KSrNbBiO6 (F-43m) | r²SCAN | V/N: 14.5 Å3/atom
YH$_3$ (Fm$\bar{3}$m), under biaxial strain of +2.4% in the (001) plane, other dimensions fixed | GGA-PBEsol (remark: doubtful) | N(E) within ~0.2 eV of E$_F$: 0.086 states/eV per atom
GaTlSeTe (P4$_2$/mcm) | DFT-LDA | V/N: 26.9 Å3/atom
TaTiO$_4$ (P$\bar{4}$m2), P = 8 GPa | RPBE | total magnetic moment per atom: 0.15 Bohr magnetons per atom
Zr$_2$LaKO$_6$ (P4/mmm) | GGA-PBEsol | V/N: 13.9 Å3/atom
rock-salt InAs (Fm-3m) | PBEsol+SOC | N(E) within ~0.2 eV of E$_F$: 0.571 states/eV per atom | average Fermi velocity: 8.015 10⁵ m/s
hexagonal Ge2Sb2Te5 (P-3m1) | HSE06@PBE | theoretical minimum direct energy gap: 0.625 eV [expt.: optical gap = 0.5 eV (hexagonal)]
LaZnKH$_6$ (P3m1) | r²SCAN | V/N: 11.2 Å3/atom
AuLi$_2$Ge (F$\bar{4}$3m) | r²SCAN | V/N: 14.8 Å3/atom [expt.: volume = 14.68 Å³/atom (diffraction)]
ordered In$_{0.5}$Ga$_{0.5}$Te, two-dimensional structure | PBE0@PBE (remark: doubtful) | ionisation energy: 6.07 eV
BiLiO$_2$ (P4mm) | revPBE+D3(BJ) | V/N: 13.5 Å3/atom [expt.: BiLiO2 (Ibam): volume = 14.51 Å³/atom (diffraction)]
MnCoNi6 (Pmm2), +1.5% uniaxial strain along [001] | PET-OMat-S (machine-learned potential) | V/N: 11.1 Å3/atom